At the vdW-DF2 level, a (110)-oriented surface of CoNi3 [No. 123] (3.5 Å slab) shows a vacuum work function of 4.64 eV. According to HSE06 hybrid DFT, a (001) film of Mg2Zr2Zn (≈10-Å-thick layer, indices in the ordered crystal's lattice basis) has a theoretical band-gap energy of 0.00 eV. According to GGA-PBEsol, MgLa2Rh3Ga4 [No. 115] has an average volume per atom of 19.1 Å³ per atom. At the r2SCAN meta-GGA level, a (101) film of BaRu2As2 (thickness ≈ 8 Å, indices referred to the ordered cell, P substituted for the outermost As) shows a vacuum work function of 3.97 eV. At the r2SCAN+rVV10 level, Cu substituting for Ge (Cu_Ge) in spinel nickel germanate (1 out of 8) (remark: doubtful) shows a cell spin magnetic moment of 29 μB and a largest single-site spin moment (m_max) of 1.669 μB. At the PBEsol+DMFT level, nickel(III) phosphate [No. 109] shows a highest long-lived on-site d-electron moment in the paramagnetic (PM) phase of 0.877 μB and a largest instantaneous d-electron local moment of 1.362 μB. At the BEEF-vdW level, a (100)-oriented surface of SrLa4Te5 [No. 139] (9.1 Å slab) (remark: doubtful: it includes the strain energy of another functional's geometry) shows an E_surf of 0.73 J m⁻². At the HSE06 hybrid DFT level, Sb substituting for Se (Sb_Se) in LiH2SeI [No. 51] (1 out of 8) (remark: doubtful) shows a theoretical largest spacing between adjacent energy levels near the Fermi level of 1.853 eV. According to HSE06 hybrid DFT, A-site-ordered perovskite NaCu3V4O12 has a density of states within about 0.4 eV of the Fermi energy of 0.201 states/eV per atom. According to BEEF-vdW, Fe7InC2 [No. 225] has a heat of formation of 0.14 eV atom⁻¹. According to r2SCAN meta-GGA, a (010) film of Pb3Sn2Se5 (~9 Å slab cut parallel to {100} of the cubic parent structure, with Zn occupying the outermost Sn sites) has an E_vac − E_VBM of 4.63 eV. At the HSE06 hybrid DFT level, Cs2TaBr4I2 [I4/mmm] shows an average volume per atom of 40.1 Å³ per atom. According to r2SCAN+rVV10, manganese(II) fluorosulfate [No. 147] has a lattice parameter a of 5.098 Å and a lattice parameter c of 6.666 Å. At the HSE06 hybrid DFT level, Al substituting for Cd (Al_Cd) in CdInSbSe [No. 160] (1 out of 7) shows a theoretical E_gap (HOMO-LUMO) of 0.000 eV. At the GGA-PBEsol level, a (010)-oriented surface of MgCdZnSe3 [No. 44] (6.2 Å slab) shows an E_vac − E_VBM of 5.66 eV. At the PET-OMat-S+D3(BJ) (machine-learned potential) level, In substituting for Sc in RbScGeBr6 [P312] (1 in 6) shows a substitution energy of 3.67 eV. At the r2SCAN meta-GGA level, neutral antisite Ti on the Ge sublattice (Ti_Ge) (5-fold site) in ordered Zr0.5Ti0.5GeO4 [No. 8] (36-atom host supercell, chemical potentials taken from the elemental phases) (remark: doubtful: it includes the strain energy of another functional's geometry) shows an E_f of -5.07 eV. At the r2SCAN meta-GGA level, Ir4ZnSn7 [No. 71] (pair in the close arrangement) shows a minimum Zn–Zn separation of 3.030 Å. At the GFN1-xTB (tight binding) level, rock-salt GaAs [Fm-3m] shows a polycrystalline longitudinal sound velocity of 4.069 km/s, an isotropic aggregate VS of 1.959 km/s and a Debye characteristic temperature from elastic data of 243.2 K. Experimentally, GaAs (F-43m) has a longitudinal speed of sound of 5.24 km/s and a transverse speed of sound of 3.35 km/s (single crystal, 300 K, piezoelectrically active shear mode). Experimentally, GaAs (zincblende, F-43m) has a Debye temperature of 344 K (300 K). According to HSE06 hybrid DFT, the neutral Sn vacancy (V_Sn) in Pd2CuSn [No. 123] (32-atom simulation cell) has a density of states within about 0.4 eV of the Fermi energy of 0.318 states/eV per atom. According to rMS-RPBEl, a (110)-oriented surface of CaYAuAg [No. 216] (5.0 Å slab) has a density of states within about 0.2 eV of the Fermi energy of 0.930 states/eV per atom. At the r2SCAN+rVV10 level, MnIr3 [No. 139] shows a density of states within about 0.4 eV of the Fermi energy of 0.809 states/eV per atom and a largest single-site spin moment (m_max) of 3.579 μB. According to r2SCAN meta-GGA, calcite LuBO3 [R-3c] has an average volume per atom of 11.3 Å³ per atom. Experiment gives it a volume of 11.31 Å³/atom (diffraction). According to HSE12, a (110)-oriented surface of Y5IrZn4 [No. 123] (4.9 Å slab) (remark: doubtful: it includes the strain energy of another functional's geometry) has an E_surf of 1.19 J m⁻². According to r2SCAN meta-GGA, the (110) surface of HfNb2Mo [P4/mmm] (9.1 Å film) has a mean nearest-neighbour (NN) spacing of 2.718 Å, an extent of the slab's atomic coordinates along the surface normal of 6.745 Å and a shortest nearest-neighbor distance of 2.628 Å. At the GGA-PBEsol level, a (110)-oriented surface of MgYNiCu [No. 216] (4.6 Å slab) shows a vacuum work function of 2.95 eV. At the HSE06 hybrid DFT level, a (110) film of Ti2WRh (about 9 Å thick, with Zr for the outermost Ti) shows a theoretical band-gap energy of 0.00 eV. At the r2SCAN meta-GGA level, a (110) film of CaY2Ru (about 10 Å thick (on the ordered crystal's own axes), with Mg for the outermost Ca) shows a vacuum work function of 3.35 eV. According to HSE06 hybrid DFT, a (11-20)-oriented surface of MoZnInF6 [No. 149] (5.5 Å slab) has an E_surf of 0.44 J m⁻². At the HSE06 hybrid DFT level, Sn2Te [P21/m] shows a theoretical band-gap energy of 0.00 eV. According to r2SCAN meta-GGA, a (100)-oriented surface of CrB-type ScGa (4.0 Å slab) has an E_surf of 1.63 J m⁻². According to r2SCAN+rVV10, In substituting for Co (In_Co) in Mn2CoAl [No. 216] (1 out of 8) has a theoretical E_gap (HOMO-LUMO) of 0.000 eV.